Task: estimate the GGA-PBEsol result for PdNi2Sn4 (R-3m) (at 12 gigapascals) (remark: without LO-TO splitting).
Answer: highest-frequency Γ mode without LO–TO splitting 262 cm⁻¹

Experiment gives BaZnOS (Cmcm) a band gap of 3.9 eV (powder, diffuse reflectance).
Task: estimate the HISS+SOC result for barium zinc oxysulfide (P3m1).
Answer: calculated band-gap energy 4.11 eV

Q: What does GGA-PBEsol give for hexagonal dipalladium silicide (remark: without LO-TO splitting)?
A: The highest-frequency Γ mode without LO–TO splitting is 366 cm⁻¹.

Task: estimate the evGW0@PBEsol result for TlInO2 (R-3m).
Answer: calculated minimum direct band gap 1.464 eV

Task: estimate the r²SCAN result for ScCo3C (Pm-3m).
Answer: D(E) averaged from about 0.2 eV below to about 0.2 eV above EF 0.445 states/eV per atom, polycrystalline shear modulus in the Voigt-Reuss-Hill approximation 103.4 GPa, isotropic Young's modulus in the Voigt–Reuss–Hill (VRH) scheme 269.9 GPa, second-order elastic constant C11 412.3 GPa, second-order elastic constant C12 139.9 GPa and second-order elastic constant C44 85.93 GPa

Q: What does r2SCAN+D3(BJ) give for GePTe3 (R-3) (remark: doubtful: it relaxed to a cell whose proportions differ from the given one's by over 8%)?
A: The directional harmonic mean hole mass ⟨1/mh*⟩⁻¹ is 0.510 m0.

Task: estimate the MACE-MPA-0 (machine-learned potential) result for SnSi3 (R-3m) (fixed GeSi3 cell).
Answer: frequency of the lowest Γ-point optical mode (negative values denote imaginary frequencies) 37.24 cm⁻¹

Q: What does GGA-PBEsol give for LuLaC2 (R-3m) (fixed LuLaO2 cell)?
A: The calculated band-gap energy is 0.00 eV.

Q: What does WC give for Na3TeF (Pm-3m)?
A: The frequency of the lowest Γ-point optical mode (negative values denote imaginary frequencies) is 102.2 cm⁻¹.

Q: What does DD-r2SCANH give for GeBiTe3 (R-3)?
A: The calculated band-gap energy is 0.91 eV.

Task: estimate the GGA-PBEsol result for Ag2PbSeTe2 (Cmc2_1).
Answer: frequency of the lowest Γ-point optical mode (negative values denote imaginary frequencies) 16.77 cm⁻¹

Task: estimate the LDA result for HfZrTiTe6 (P3m1).
Answer: D(E) averaged from about 0.2 eV below to about 0.2 eV above EF 0.397 states/eV per atom

Task: estimate the PET-OMAD-S (machine-learned potential) result for LuWO4 (P2/c) (at 5 gigapascals).
Answer: volume 11.9 Å³ per atom

Q: What does GGA-PBEsol give for strontium dioxide (C2/c) (at 7.5 gigapascals)?
A: The calculated minimum direct band gap is 2.681 eV.

Task: estimate the OFR2 result for MnNi7 (Fm-3m) (remark: doubtful: it includes the strain energy of another functional's geometry).
Answer: formation enthalpy -0.06 eV atom⁻¹

Task: estimate the GGA-PBEsol result for Zn5SeS3Te (Cm).
Answer: B0 68 GPa

Q: What does SevenNet-0 (machine-learned potential) give for V2Ni2PtPd (Pmm2)?
A: The formation enthalpy is -0.34 eV atom⁻¹.

Q: What does PET-OMat-S (machine-learned potential) give for Al4N3P (P-43m) (at 8 gigapascals)?
A: The lattice thermal conductivity (κxx + κyy + κzz)/3 at room temperature is 64.84 W m⁻¹ K⁻¹ and the mean κ_lat of the monoisotopic crystal at room temperature is 64.86 W m⁻¹ K⁻¹.

Q: What does MACE-MPA-0 (machine-learned potential) give for V3Mo (Cmcm)?
A: The formation enthalpy is -0.07 eV atom⁻¹.

Q: What does r²SCAN give for Hg2SiS4 (I-42m)?
A: The formation enthalpy is -0.48 eV atom⁻¹.

Task: estimate the r²SCAN result for CuMn2As2O8 (P-1).
Answer: volume 12.6 Å³ per atom

Q: What does GGA-PBEsol give for RbNa2Bi (Fm-3m)?
A: The formation enthalpy is -0.38 eV atom⁻¹.

Task: estimate the HSE result for Rb2HfIBr5 (I4mm).
Answer: calculated band-gap energy 3.79 eV

Task: estimate the HSE result for SrMn2C2 (I4/mmm).
Answer: formation enthalpy 0.34 eV atom⁻¹

Task: estimate the RPA@r2SCAN result for Hf3Si3N8 (R-3m).
Answer: formation enthalpy -1.09 eV atom⁻¹

Q: What does HSE give for Y2SiMoO8 (I-4) (fixed Y2GeMoO8 cell)?
A: The mean distance to the closest neighbouring atom is 1.821 Å and the average Si-site bond length (4 nearest neighbors) is 1.667 Å.

In the lab, Ga0.75In0.25Sb (alloy, F-43m) shows a band gap of 0.5 eV (polycrystal, 300 K, electrical and optical).
Q: What does GW (G0W0 from HSE06) give for InGa3Sb4 (P-43m)?
A: The calculated minimum direct band gap is 0.654 eV.

Task: estimate the r²SCAN result for Ta3GaC2 (P6_3/mmc).
Answer: formation enthalpy -0.67 eV atom⁻¹

Q: What does HLE17 give for ScInAl2N4 (P-4m2) (at 10 gigapascals)?
A: The calculated band-gap energy is 2.64 eV.

Q: What does HSE give for SnSi7 (I-42m)?
A: The calculated minimum direct band gap is 1.195 eV.

Q: What does HSE give for Ba2Rh4Ga2AsP (Amm2)?
A: The volume is 20.8 Å³ per atom.

Task: estimate the vdW-DF2 result for Ti2Mo2Cu (I4/mmm).
Answer: D(E) averaged from about 0.2 eV below to about 0.2 eV above EF 1.046 states/eV per atom